DFT results

* WTiSiGe3 in C2, No. 5: r²SCAN unit cell dimension a 4.831 angstrom, unit-cell edge length b 8.684 angstrom, c 4.938 angstrom, mass density 8.773 g/cm^3, average nearest-neighbor distance 2.550 angstrom, angle between the a and c axes of the conventional cell 119.2 deg
* ordered Sn0.8Si0.2S0.8Se1.2 in P3m1, No. 156: r2SCAN+D3(BJ) computed bandgap 0.54 eV
* GaB2P3 in P3m1, No. 156: r2SCAN+D3(BJ) (remark: doubtful: it includes the strain energy of another functional's geometry) formation energy per atom -0.24 eV per atom
* antifluorite dicalcium stannide: r²SCAN unit cell dimension a 7.553 angstrom, mass density 3.066 g/cm^3, average nearest-neighbor distance 3.270 angstrom, shortest Ca–neighbor distance in the first coordination shell 3.270 angstrom, d_max from Ca to its first coordination shell 3.270 angstrom; vs experiment: Ca2Sn (Pnma): density 3.47 g/cm³ (single crystal, 273 K)
* ordered CaHf0.5Zr0.5P2 in P2/m, No. 10: r²SCAN (remark: without LO-TO splitting) ω_max(Γ) 335 cm^-1
* ordered WS1.5Se0.5 in Imm2, No. 44: HSE volume 18.9 A^3/atom
* TaAsO5 in P4/nmm, No. 129: DSH computed bandgap 6.85 eV
* titania(B) in C2/m, No. 12: GGA-PBEsol formation energy per atom -3.16 eV per atom; vs experiment: TiO2 (phase not stated): formation enthalpy -939.7 kJ/mol (298.15 K)
* GaAlB2P4 in Pm: GGA-PBEsol compression modulus 109 GPa
* intermetallic Sc3WRu4 in P4/mmm, No. 123: GGA-PBEsol compression modulus 183 GPa
* ZnSiN2 in I-42d: GGA-PBEsol reciprocal of the direction-averaged inverse hole effective mass 1.180 m_e, arithmetic mean of the Voigt and Reuss shear moduli 120.2 GPa, E_Hill 303.3 GPa, single-crystal elastic constant C11 315.5 GPa, single-crystal elastic constant C12 150.4 GPa
* ordered Ga0.25Al0.75N in P3m1, No. 156, pressurized to 10 GPa: HSE computed bandgap 5.09 eV; vs experiment: Ga0.25Al0.75N (alloy, wurtzite, P63mc): band gap 5.25 eV (film, 300 K, deep-UV photoluminescence)
* Sc6As2PS3 in C2/m, No. 12: r2SCAN-L volume 18.8 A^3/atom
* CoNiTe4 (cobalt nickel telluride) in P2/m, No. 10: BEEF-vdW volume 24.2 A^3/atom
* NaLi5Br2I4 in Cmmm, No. 65: HSE (remark: doubtful: it includes the strain energy of another functional's geometry) mixing energy relative to Na3BrI2 and Li3BrI2 in the I4/mmm structure 4.140 meV per atom
* CoNiZn2 in P4/mmm: HSE volume 12.5 A^3/atom
* Al3NPAs in P3m1, +0.5% biaxial strain in the (11-20) plane: GGA-PBEsol lowest q = 0 optical phonon frequency ν_opt (minus sign if imaginary) 75.42 cm^-1
* ordered PbS0.6Se0.4 in R-3m, No. 166, under uniaxial strain of -4.5% in the [0001] direction: r²SCAN unit cell dimension a 4.350 angstrom, c 50.08 angstrom, mass density 7.831 g/cm^3, average nearest-neighbor distance 3.008 angstrom, shortest S–neighbor distance in the first coordination shell 2.985 angstrom, d_max from S to its first coordination shell 2.989 angstrom
* MgAu2S4 in I41/a: GGA-PBEsol single-crystal elastic constant C33 141.7 GPa, single-crystal elastic constant C44 31.55 GPa, Poisson's ratio from the Hill-averaged bulk and shear moduli 0.316, longitudinal wave velocity of the polycrystalline aggregate 4.026 km s⁻¹, isotropic aggregate V_S 2.091 km s⁻¹, elastic Debye temperature θ_D 261.9 K
* Al2BPAs2 in P3m1, at 9 GPa: GGA-PBEsol lowest q = 0 optical phonon frequency ν_opt (minus sign if imaginary) 43.00 cm^-1, lattice thermal conductivity (κ_xx + κ_yy + κ_zz)/3 at 300 K 13.24 W/m·K, 300 K lattice thermal conductivity (LTC) transverse to the c axis 15.64 W/m·K, lattice thermal conductivity κ_L along c at 300 K 8.427 W/m·K, direction-averaged lattice contribution to the thermal conductivity at 300 K with every element isotopically pure 13.29 W/m·K
* PoAl2S4 in I4/m, No. 87: rVV10+SOC volume 24.8 A^3/atom
* B7N6Sb in R3m: r²SCAN mass density 4.343 g/cm^3, average nearest-neighbor distance 1.619 angstrom, unit cell dimension a 2.620 angstrom, c 54.31 angstrom, average Sb-site bond length (4 nearest neighbors) 2.566 angstrom
* ScInW2O8 (scandium indium tungsten oxide) in P-3m1, No. 164: r²SCAN volume 18.0 A^3/atom
* Sr2AsBr in R-3m, No. 166, (0001) in-plane biaxial strain of +3.6%: PBE0 computed direct gap E_g,dir 2.708 eV
* Rb2AuAs in Cmcm: AM05 m_e* 0.38 m_e
* Si5C in P-6m2, No. 187: HSE computed bandgap 0.00 eV
* Ca3In2Ga in Cmmm: r²SCAN volume 27.0 A^3/atom
* In2SnSi3O11 in P1: r2SCAN+D3(BJ) mass density 4.255 g/cm^3, average nearest-neighbor distance 1.746 angstrom, unit cell dimension a 5.332 angstrom, unit-cell edge length b 5.333 angstrom, c 9.344 angstrom, average In-site bond length (5 nearest neighbors) 2.101 angstrom
* intermetallic AgTi in P-6m2, No. 187: r²SCAN formation energy per atom 0.04 eV per atom; vs experiment: AgTi (P4/nmm): formation enthalpy -3.199 kJ/mol (powder, direct synthesis calorimetry)
* LaRuGa5 in P4/mmm: r²SCAN (remark: doubtful) electronic DOS in a window of about ±0.2 eV centered on the Fermi energy 0.330 states/eV per atom
* ordered KTa0.75Nb0.25O3 in Im-3m, No. 229: HISS computed direct gap E_g,dir 4.100 eV
* Ba2CuZnGe2 (barium copper zinc germanide) in P-6m2, No. 187: GGA-PBEsol compression modulus 48 GPa